DFT results

In5BP6 (Cm) | PET-OMat-S (machine-learned potential) (remark: without LO-TO splitting) | maximum zone-center phonon frequency (no LO-TO splitting): 552 cm^-1
ZnHF (F-43m) | PBEsol (remark: doubtful; without LO-TO splitting) | maximum zone-center phonon frequency (no LO-TO splitting): 703 cm^-1
fluorite-type nickel disilicide | PBEsol (remark: without LO-TO splitting) | maximum zone-center phonon frequency (no LO-TO splitting): 330 cm^-1
Ga₃GdO₆ (No. 12) | PBE (remark: without LO-TO splitting) | maximum zone-center phonon frequency (no LO-TO splitting): 734 cm^-1
lithium formate monohydrate (LiCH₃O₃), -0.5% (001) biaxial strain | MACE-MPA-0+D3(BJ) (machine-learned potential) (remark: without LO-TO splitting) | maximum zone-center phonon frequency (no LO-TO splitting): 3418 cm^-1
Cd₅Hg₂SeTe₆ (No. 44) | Stillinger-Weber (force field) (remark: without LO-TO splitting) | maximum zone-center phonon frequency (no LO-TO splitting): 232 cm^-1
CoPd2Fe (P2/m) | EAM (force field) (remark: without LO-TO splitting) | maximum zone-center phonon frequency (no LO-TO splitting): 259 cm^-1
Ca₂O₆SnTi (No. 123) | SevenNet-0 (machine-learned potential) (remark: without LO-TO splitting) | maximum zone-center phonon frequency (no LO-TO splitting): 786 cm^-1
ordered CdSe₀.₂₅S₀.₂₅Te₀.₅ (No. 6) | PET-OMat-S (machine-learned potential) (remark: without LO-TO splitting) | maximum zone-center phonon frequency (no LO-TO splitting): 242 cm^-1
FePtPdNi (Pmm2) | MACE-MPA-0 (machine-learned potential) (remark: without LO-TO splitting) | maximum zone-center phonon frequency (no LO-TO splitting): 231 cm^-1
α-quartz GeO2 (P3121) | PBEsol (remark: without LO-TO splitting) | maximum zone-center phonon frequency (no LO-TO splitting): 902 cm^-1; vs experimental value: highest zone-centre phonon = 960 cm⁻¹ (Raman)
Bi₂PbTe₄ (No. 119) | PET-OMAD-S (machine-learned potential) (remark: without LO-TO splitting) | maximum zone-center phonon frequency (no LO-TO splitting): 113 cm^-1